Calculated properties

Mo₅W₄ intermetallic (P-3m1, #164) was studied in HSE06, where its DOS near EF (about ±0.2 eV) equals 0.399 states/eV per atom. RuWSiGe₃ (Cm, #8) was studied in PET-OMAD-S (machine-learned potential), where its formation energy equals -0.1 eV atom⁻¹. Within PBEsol, HfSeH₂ (Pmn2₁, #31) (under uniaxial strain of -2% in the [100] direction) (remark: without LO-TO splitting) is found to have a maximum zone-center phonon frequency (no LO-TO splitting) of 1463 cm^-1. Within PET-MAD-S 1.6+D3(BJ) (machine-learned potential), strontium orthotitanate (Pbam, #55) (remark: without LO-TO splitting) is found to have a maximum zone-center phonon frequency (no LO-TO splitting) of 668 cm^-1. In the lab, Sr2TiO4 (I4/mmm) shows a highest zone-centre phonon of 578 cm⁻¹ (powder, Raman). Within r2SCAN+D3(BJ), rubidium hydrosulfide (Cmcm, #63) ((001) in-plane biaxial strain of +2%, no out-of-plane cell relaxation) is found to have a strain energy per atom of 1.920 meV/atom and a direction-averaged in-plane stress σip (positive for tension) of 0.587 GPa. TaPd2In (P4/mmm) was studied in r2SCAN+rVV10, where its mean atomic volume equals 17 A^3/atom. 8H-silicon carbide was studied in r2SCAN, where its εs equals 10. In experiments on SiC (4H, P63mc), the static permittivity is 10 (298 K, undoped). Ga₅N₄As (I-4m2, #119) (in the unit cell of Al₅N₄As) was studied in HSE06, where its DOS near EF (about ±0.2 eV) equals 0.050 states/eV per atom. Ta₂GaC (tantalum gallium carbide) (R3m, #160) was studied in vdW-DF2, where its DOS near EF (about ±0.2 eV) equals 0.383 states/eV per atom and its average band velocity magnitude at EF equals 5.014 10⁵ m/s. YScInN3 (P3m1) (-0.75% biaxial strain in the (10-10) plane) was studied in LAK, where its calculated minimum direct energy gap equals 2.564 eV. Within mBEEF, ordered In₀.₅Ga₀.₅Sb (P2/m, #10) (in the unit cell of InAuSb₂) is found to have a DOS near EF (about ±0.2 eV) of 0.537 states/eV per atom. AuInTe₄ (gold indium telluride) (C2/m, #12) (under biaxial strain of +3% in the (001) plane) was studied in optB86b-vdW, where its DOS near EF (about ±0.2 eV) equals 0.577 states/eV per atom. Within G0W0+BSE, BaNaTeF (P4/nmm, #129) is found to have a ground-state direct-exciton binding energy of 0.486 eV and an index of refraction n at a wavelength of 589 nm accounting for electron-hole attraction of 2.146. Within PBEsol, ordered Ga₁.₅Al₀.₅PN (Cmm2, #35) is found to have a K0 of 119 GPa. Within HSE06, HfZr₂VN₄ (hafnium zirconium vanadium nitride) (Pmmm, #47) (in the unit cell of HfZr₂TiN₄) is found to have a DOS near EF (about ±0.2 eV) of 0.182 states/eV per atom, a spin polarisation near the Fermi level of -14.71 % and a max. atomic spin moment ms of 2.082 μB. Within HSEsol, MoRh₃Ga₂ intermetallic (P4/mmm, #123) is found to have a C33 of 378.4 GPa, a C44 of 152.2 GPa, a ν_VRH of 0.286, a vL (polycrystal) of 6.277 km s⁻¹, a vt (polycrystal) of 3.434 km s⁻¹ and a Debye temperature from elastic constants of 480.3 K.